Within HSE06+D3(BJ), RuOCl₂ (space group Immm, orthorhombic) (external pressure of 6 GPa) is found to have a density of states within about 0.2 eV of the Fermi level of 0.185 states/eV per atom and a mean Fermi velocity of 9.379 10⁵ m/s.

Within HSE06, EuMgAl₃ (space group I-4m2, tetragonal) is found to have a lowest optical phonon at the zone centre (negative if imaginary) of 102.4 cm⁻¹.

Within WC, TaCu₂ (space group Immm, orthorhombic) (remark: doubtful: it includes the strain energy of another functional's geometry) is found to have a formation energy of 0.13 eV per atom.

Within HSE12, CaO₂ (space group Fm-3m, cubic) (remark: doubtful: it includes the strain energy of another functional's geometry) is found to have an energy relative to the I4/mmm structure of 1368 meV/atom.

Ag2Te2O7 (space group Imma) (+1.5% biaxial strain in the (001) plane, other dimensions held) was studied in PBEsol, where its energy relative to the unstrained cell equals 4.922 meV/atom and its mean in-plane stress, positive in tension equals 4.342 GPa.

Within PBEsol, AlBiO₃ (space group C2/m, monoclinic) (remark: doubtful: two programs disagree under PBEsol) is found to have a hole mass (harmonic mean over directions) of 1.838 m_e.

Al₃S₄ (space group C2/m, monoclinic) was studied in r²SCAN, where its theoretical band gap equals 0.00 eV.

MnPt₄Zn (space group P4/mmm, tetragonal) was studied in SOGGA11 (remark: not the ground state), where its formation energy equals -0.34 eV per atom.

Within AM05, CuSb (space group P2₁/m, monoclinic) (external pressure of 8 GPa) is found to have a density of states within about 0.2 eV of the Fermi level of 0.384 states/eV per atom and a mean Fermi velocity of 10.01 10⁵ m/s.

Within r2SCAN+rVV10, NbPt₂SSe₅ (space group P3m1, trigonal) is found to have a density of 7.746 g/cm³, a mean distance to the nearest neighbour of 2.521 Å, a lattice constant a of 3.621 Å, a lattice constant c of 17.18 Å and a mean distance from the Nb site to its 6 nearest neighbours of 2.627 Å.

Within r²SCAN, Ta2VO6 (space group P42/mnm) (remark: not the ground state) is found to have a largest spin moment on one atom of 2.446 μB.

Within SevenNet-0 (machine-learned potential), CoPt₇ (space group Fm-3m, cubic) (under biaxial strain of -2% in the (001) plane) is found to have a volume of 15.1 Å³ per atom.

Within r²SCAN, Y₂WMoGe₂C (space group Cm, monoclinic) (lattice parameters set to Y₂WMoSi₂C values) is found to have a density of states within about 0.2 eV of the Fermi level of 0.232 states/eV per atom.

Within HSEsol, Cs₃MoO₃Cl₃ (space group R3, rhombohedral) is found to have a theoretical smallest direct gap of 4.731 eV.

AuAlSnSe₄ (space group I-4, tetragonal) was studied in EV93, where its median energy of the optical transitions equals 4.475 eV.

Pt₃AgIn₂ (space group P4/mmm, tetragonal) was studied in WC (remark: doubtful: it includes the strain energy of another functional's geometry), where its formation energy equals -0.29 eV per atom.

Within rMS-RPBEl, BaAu₂SnSeO₃ (space group P1, triclinic) is found to have a theoretical smallest direct gap of 1.097 eV.

Experiment gives CdO (phase not stated) a band gap of 0.84 eV (100 K, indirect, thermoreflectance). Within vdW-DF-cx, CdO (space group Pm-3m, cubic) is found to have a theoretical band gap of 0.00 eV.

Within GW (G₀W₀@r2SCAN), an isolated sheet of HfZrTi₂Se₈ (-0.5% in-plane uniaxial strain perpendicular to the shortest lattice vector) is found to have a theoretical band gap of 0.93 eV.

Within PET-MAD-S 1.6 (machine-learned potential), stannite Cu₂HgSiTe₄ is found to have a volume of 28.1 Å³ per atom.

MgZrAu (space group P-62m) was studied in SevenNet-l3i5 (machine-learned potential), where its formation energy equals -0.46 eV per atom.

Experimentally, unstrained MgWO4 (P2/c) has a band gap of 4.95 eV (77 K, excitation threshold of thermally stimulated luminescence). wolframite-type MgWO₄ (-0.5% uniaxial deformation along [010]) was studied in r²SCAN, where its theoretical band gap equals 3.73 eV.

Within WC, CaAuAl (space group Pnma, orthorhombic) (remark: doubtful: it includes the strain energy of another functional's geometry) is found to have a formation energy of -0.75 eV per atom.

As measured, GaP (F-43m) has a hole mass of 0.5 m_e (mean value). Within GLLB-SC, wurtzite GaP (space group P6₃mc, hexagonal) is found to have a hole mass (harmonic mean over directions) of 0.302 m_e.

Within HSE06+BSE, MgBe₃Se₄ (space group P-43m, cubic) is found to have a refractive index at 589 nm with excitons of 2.582.

Within HSE06, PbNS₃ (space group R-3, rhombohedral) is found to have a theoretical band gap of 0.00 eV.

Ca₂ZnWO₆ (space group R3, rhombohedral) was studied in PBEsol, where its lattice constant a equals 5.500 Å, its lattice constant c equals 13.58 Å, its density equals 5.955 g/cm³ and its mean distance to the nearest neighbour equals 2.010 Å.

Within r2SCAN0, Mg₂Cd₂ZnTe₅ (space group Imm2, orthorhombic) is found to have an onset of strong absorption (10 per μm) of 3.960 eV, a reflectance at 589 nm of 17.61 %, a refractive index at 589 nm of 2.446, an extinction coefficient at 589 nm of 0.000, a refractive index at 193 nm of 2.664 and an extinction coefficient at 193 nm of 2.212.

Within PBEsol, LaLuO₃ (space group P3m1, trigonal) is found to have a mean electron effective mass of 1.07 electron masses.

Within SOGGA, Zn₃CdIr₄Rh₄Al₄ (space group P-43m, cubic) (lattice parameters set to Mg₃CdIr₄Rh₄Al₄ values) (remark: doubtful) is found to have a density of states within about 0.4 eV of the Fermi level of 0.354 states/eV per atom.

Na2TlNbO4 (space group I-42m) (+2% biaxial strain in the (110) plane) was studied in DD-RSH-CAM, where its theoretical band gap equals 5.67 eV.

Within MN15-L, Nb₃Si₂ (space group P4/mbm, tetragonal) is found to have a density of states within about 0.2 eV of the Fermi level of 0.648 states/eV per atom.